{"compound": "hexagonal CsCdCl3", "space_group": "P63/mmc", "experimental value": "refractive index 1.75 (at 589 nm, along c, grain immersion in white light)", "method": "r2SCAN and r2SCAN+rVV10", "high-frequency dielectric constant": 3.09, "vibrational part of the static dielectric constant": 5.37, "refractive index n": 1.76, "Δn": 0.014, "reflectance R (hν < E_g)": 0.076, "electronic polarizability [Å³ per formula unit]": 14.2}
{"compound": "GeAs₄S₈", "space_group": "F4̄3m", "method": "r2SCAN", "high-frequency dielectric constant": 10.4, "vibrational part of the static dielectric constant": 20.3, "refractive index n": 3.22, "Δn": 0.000, "reflectance R (hν < E_g)": 0.277, "electronic polarizability [Å³ per formula unit]": 53.5}
{"compound": "Sr9As4S15", "space_group": "R3m", "method": "HSE06", "high-frequency dielectric constant": 4.91, "refractive index n": 2.22, "Δn": 0.037, "reflectance R (hν < E_g)": 0.143, "electronic polarizability [Å³ per formula unit]": 97.0}
{"compound": "C₁₈H₁₆MnN₅O₄", "space_group": "P1̄", "method": "HSE06", "high-frequency dielectric constant": 3.11, "refractive index n": 1.76, "Δn": 0.317, "reflectance R (hν < E_g)": 0.076, "electronic polarizability [Å³ per formula unit]": 40.4}
{"compound": "hexagonal WO3", "space_group": "P6/mmm", "experimental value": "WO3 (P21/c): electronic permittivity 5 (300 K), refractive index 2.3, size of the birefringence 0.42 (single crystal, 298 K, maximum birefringence, modified Chaulnes method)", "method": "HSE06", "high-frequency dielectric constant": 5.90, "refractive index n": 2.43, "Δn": 0.101, "reflectance R (hν < E_g)": 0.174, "electronic polarizability [Å³ per formula unit]": 8.85}
{"compound": "MnTiS₃", "space_group": "R3̄", "method": "r2SCAN and HSE06", "high-frequency dielectric constant": 12.0, "vibrational part of the static dielectric constant": 28.5, "refractive index n": 3.46, "Δn": 0.069, "reflectance R (hν < E_g)": 0.304, "electronic polarizability [Å³ per formula unit]": 17.3}
{"compound": "Ga₄SnO₇", "space_group": "Pmn2₁", "method": "HSE06", "high-frequency dielectric constant": 3.36, "refractive index n": 1.83, "Δn": 0.047, "reflectance R (hν < E_g)": 0.086, "electronic polarizability [Å³ per formula unit]": 18.4}
{"compound": "CsVF₄", "space_group": "P2/c", "method": "HSE06", "high-frequency dielectric constant": 2.37, "refractive index n": 1.54, "Δn": 0.025, "reflectance R (hν < E_g)": 0.045, "electronic polarizability [Å³ per formula unit]": 7.42}
{"compound": "MgZnTe2", "space_group": "R3m", "method": "HSE06", "high-frequency dielectric constant": 6.12, "refractive index n": 2.47, "Δn": 0.036, "reflectance R (hν < E_g)": 0.180, "electronic polarizability [Å³ per formula unit]": 18.5}
{"compound": "SBT (SrBi₂Ta₂O₉)", "space_group": "Cmc2₁", "experimental value": "electronic permittivity 5.3; SrBi2Ta2O9 (Cmc21): refractive index 2.25 (film, at 1064 nm)", "method": "r2SCAN and r2SCAN+rVV10", "high-frequency dielectric constant": 4.52, "vibrational part of the static dielectric constant": 29.8, "refractive index n": 2.13, "Δn": 0.064, "reflectance R (hν < E_g)": 0.130, "electronic polarizability [Å³ per formula unit]": 29.5}
{"compound": "MgVP4O12", "space_group": "C2/c", "method": "HSE06", "high-frequency dielectric constant": 2.54, "refractive index n": 1.59, "Δn": 0.018, "reflectance R (hν < E_g)": 0.052, "electronic polarizability [Å³ per formula unit]": 17.6}
{"compound": "La₂MgRuO₆", "space_group": "R3̄", "method": "HSE06", "high-frequency dielectric constant": 4.96, "refractive index n": 2.23, "Δn": 0.033, "reflectance R (hν < E_g)": 0.145, "electronic polarizability [Å³ per formula unit]": 16.6}
{"compound": "hexagonal Na3Sb", "space_group": "P63/mmc", "method": "HSE06", "high-frequency dielectric constant": 7.31, "refractive index n": 2.70, "Δn": 0.045, "reflectance R (hν < E_g)": 0.212, "electronic polarizability [Å³ per formula unit]": 18.6}
{"compound": "IrSiSe", "space_group": "P2₁/c", "method": "r2SCAN", "high-frequency dielectric constant": 14.7, "vibrational part of the static dielectric constant": 3.89, "refractive index n": 3.84, "Δn": 0.271, "reflectance R (hν < E_g)": 0.344, "electronic polarizability [Å³ per formula unit]": 10.2}
{"compound": "Ag₂HgGeSe₂S₂", "space_group": "C2", "method": "r2SCAN and r2SCAN+rVV10", "high-frequency dielectric constant": 8.83, "vibrational part of the static dielectric constant": 6.18, "refractive index n": 2.97, "Δn": 0.113, "reflectance R (hν < E_g)": 0.246, "electronic polarizability [Å³ per formula unit]": 33.1}
{"compound": "cubic sodium thioantimonate", "method": "r2SCAN", "high-frequency dielectric constant": 4.36, "vibrational part of the static dielectric constant": 10.3, "refractive index n": 2.09, "Δn": 0.000, "reflectance R (hν < E_g)": 0.124, "electronic polarizability [Å³ per formula unit]": 23.3}
{"compound": "LaAsS₃", "space_group": "Pna2₁", "method": "r2SCAN", "high-frequency dielectric constant": 8.04, "vibrational part of the static dielectric constant": 11.6, "refractive index n": 2.84, "Δn": 0.098, "reflectance R (hν < E_g)": 0.229, "electronic polarizability [Å³ per formula unit]": 20.0}
{"compound": "Ag₂Al₂Te₃Se", "space_group": "C2", "method": "r2SCAN and r2SCAN+rVV10", "high-frequency dielectric constant": 7.27, "vibrational part of the static dielectric constant": 1.97, "refractive index n": 2.70, "Δn": 0.043, "reflectance R (hν < E_g)": 0.211, "electronic polarizability [Å³ per formula unit]": 37.0}
{"compound": "CaGeIrO₆", "space_group": "P3̄1c", "method": "HSE06", "high-frequency dielectric constant": 5.41, "refractive index n": 2.33, "Δn": 0.566, "reflectance R (hν < E_g)": 0.159, "electronic polarizability [Å³ per formula unit]": 15.8}
{"compound": "BaSn₂O₃", "space_group": "Cmcm", "method": "HSE06", "high-frequency dielectric constant": 5.16, "refractive index n": 2.27, "Δn": 0.186, "reflectance R (hν < E_g)": 0.151, "electronic polarizability [Å³ per formula unit]": 17.3}
{"compound": "zinc metavanadate (ZnV₂O₆)", "space_group": "Pbcn", "method": "HSE06", "high-frequency dielectric constant": 5.75, "refractive index n": 2.40, "Δn": 0.198, "reflectance R (hν < E_g)": 0.169, "electronic polarizability [Å³ per formula unit]": 13.2}
{"compound": "CsFe(SO₄)₂", "space_group": "P3̄", "method": "r2SCAN+U and HSE06", "high-frequency dielectric constant": 2.73, "vibrational part of the static dielectric constant": 4.98, "refractive index n": 1.65, "Δn": 0.053, "reflectance R (hν < E_g)": 0.060, "electronic polarizability [Å³ per formula unit]": 16.1}
{"compound": "NiCoV₄O₁₂", "space_group": "P1", "method": "HSE06", "high-frequency dielectric constant": 4.09, "refractive index n": 2.02, "Δn": 0.082, "reflectance R (hν < E_g)": 0.115, "electronic polarizability [Å³ per formula unit]": 28.9}
{"compound": "NiAs-type magnesium selenide", "experimental value": "MgSe (rock salt, Fm-3m): electronic permittivity 5.9, refractive index 2.44 (at 589 nm)", "method": "HSE06", "high-frequency dielectric constant": 5.93, "refractive index n": 2.43, "Δn": 0.001, "reflectance R (hν < E_g)": 0.174, "electronic polarizability [Å³ per formula unit]": 6.10}
{"compound": "Sr₂YFe₃O₈", "space_group": "P4/mmm", "method": "HSE06", "high-frequency dielectric constant": 4.66, "refractive index n": 2.16, "Δn": 0.041, "reflectance R (hν < E_g)": 0.135, "electronic polarizability [Å³ per formula unit]": 22.9}
{"compound": "Ag₂AlF₅", "space_group": "Immm", "method": "HSE06", "high-frequency dielectric constant": 2.48, "refractive index n": 1.57, "Δn": 0.043, "reflectance R (hν < E_g)": 0.050, "electronic polarizability [Å³ per formula unit]": 8.13}
{"compound": "Zn₃ScGaO₆", "space_group": "R3m", "method": "r2SCAN", "high-frequency dielectric constant": 4.05, "vibrational part of the static dielectric constant": 8.18, "refractive index n": 2.01, "Δn": 0.020, "reflectance R (hν < E_g)": 0.113, "electronic polarizability [Å³ per formula unit]": 15.2}
{"compound": "CuMn5O12", "space_group": "C2/m", "method": "HSE06", "high-frequency dielectric constant": 8.11, "refractive index n": 2.85, "Δn": 1.446, "reflectance R (hν < E_g)": 0.231, "electronic polarizability [Å³ per formula unit]": 31.4}
{"compound": "AgAlSi₃O₈", "space_group": "P1̄", "method": "HSE06", "high-frequency dielectric constant": 2.54, "refractive index n": 1.59, "Δn": 0.022, "reflectance R (hν < E_g)": 0.052, "electronic polarizability [Å³ per formula unit]": 13.7}
{"compound": "In₂Te₂S", "space_group": "C2/m", "method": "r2SCAN and r2SCAN+rVV10", "remark": "has imaginary modes", "high-frequency dielectric constant": 6.62, "refractive index n": 2.57, "Δn": 0.285, "reflectance R (hν < E_g)": 0.194, "electronic polarizability [Å³ per formula unit]": 27.0, "highest infrared-active longitudinal optical mode frequency [cm⁻¹]": 365}
{"compound": "Sr₃GeO₅", "space_group": "P4̄3m", "method": "r2SCAN", "high-frequency dielectric constant": 3.21, "vibrational part of the static dielectric constant": 7.30, "refractive index n": 1.79, "Δn": 0.000, "reflectance R (hν < E_g)": 0.081, "electronic polarizability [Å³ per formula unit]": 15.1}
{"compound": "MnSnGeO₆", "space_group": "P4₂nm", "method": "r2SCAN+U and HSE06", "high-frequency dielectric constant": 5.26, "vibrational part of the static dielectric constant": 10.3, "refractive index n": 2.29, "Δn": 0.159, "reflectance R (hν < E_g)": 0.154, "electronic polarizability [Å³ per formula unit]": 12.9}